crystal	space group	case	functional	volume [Å³ per atom]	experiment
ZrHf2B6	P6/mmm	-	r²SCAN-L	10	-
TiAu5	P-62m	-	r2SCAN	17	-
tetragonal AlPdNiMg	I4/mmm, no. 139	-	PET-OMat-S (machine-learned potential)	14	-
SnZnSe2	R3m	at 1 GPa	rVV10	28	-
rhombohedral Al₅Ga₂Sb₇	R3m, no. 160	-	PET-OMat-S+D3(BJ) (machine-learned potential)	29	-
monoclinic Ga₂AlInO₆	Cm, no. 8	-	LDA	11	-
trigonal GaCuSe₂	P3m1, no. 156	-	LDA	21	GaCuSe2 (I-42d): volume 21.76 Å³/atom (293 K, diffraction)
rhombohedral AlGaN₂	R3m, no. 160	pressurized to 4 GPa	N12	10	-
tetragonal ZnMgSi₂As₄	I4̄, no. 82	-	TM	22	-
rhombohedral Sn₄CuPd₂	R3̄m, no. 166	-	PBEsol	20	-
PdSnSe2	R-3m	-	PET-OMAD-S (machine-learned potential)	21	-
orthorhombic CuNiRuNb	Pmmm, no. 47	-	MACE-MPA-0 (machine-learned potential)	14	-